Computed values

## C14 HfMn2
GGA-PBEsol results
atomic volume: 13.5 Å³ per atom
measured: volume = 14.79 Å³/atom (diffraction)

## Tm2CdS4 (space group Fd-3m)
BLYP results
atomic volume: 26.1 Å³ per atom

## PrB6 (space group Pm-3m)
r²SCANh results
atomic volume: 10.1 Å³ per atom
measured: volume = 10.00 Å³/atom (diffraction)

## MoF5 (space group C2/m)
vdW-DF3-opt2 results
atomic volume: 14.2 Å³ per atom
measured: volume = 14.65 Å³/atom (diffraction)

## Fe4O5 (space group Cmcm)
r²SCAN+U results
atomic volume: 10.0 Å³ per atom
measured: volume = 9.94 Å³/atom (diffraction)

## Na2WO4 (space group Fd-3m)
MS2 results
atomic volume: 13.4 Å³ per atom
measured: volume = 13.59 Å³/atom (298 K, diffraction)

## rutile NiF2
r²SCANh results
atomic volume: 11.0 Å³ per atom
measured: volume = 11.11 Å³/atom (diffraction)

## LBO (LiB3O5)
SCAN results
atomic volume: 8.8 Å³ per atom
measured: volume = 8.98 Å³/atom (173 K, diffraction)

## HoIr (space group Pm-3m)
MS2 results
atomic volume: 19.0 Å³ per atom
measured: volume = 19.36 Å³/atom (diffraction)

## Zn3As2 (space group P42/nmc)
HSEsol results
atomic volume: 20.0 Å³ per atom
measured: volume = 20.33 Å³/atom (diffraction)

## BaMnO3 (space group P63mc)
r²SCAN+D4 results
atomic volume: 13.5 Å³ per atom
measured: BaMnO3 (P63/mmc): volume = 13.03 Å³/atom (diffraction)

## full-Heusler Co2TiSn
rVV10 results
atomic volume: 14.3 Å³ per atom
measured: volume = 14.02 Å³/atom (diffraction)

## EuF3 (space group Pnma)
revPBE+D3 results
atomic volume: 13.2 Å³ per atom
measured: volume = 12.74 Å³/atom (diffraction)

## LaOs4Sb12 (space group Im-3)
BEEF-vdW results
atomic volume: 25.1 Å³ per atom

## cattierite (CoS2)
r²SCAN results
atomic volume: 14.1 Å³ per atom
measured: volume = 14.16 Å³/atom (295 K, diffraction)

## CeB6 (space group Pm-3m)
vdW-DF2 results
atomic volume: 10.3 Å³ per atom
measured: volume = 10.11 Å³/atom (100 K, diffraction)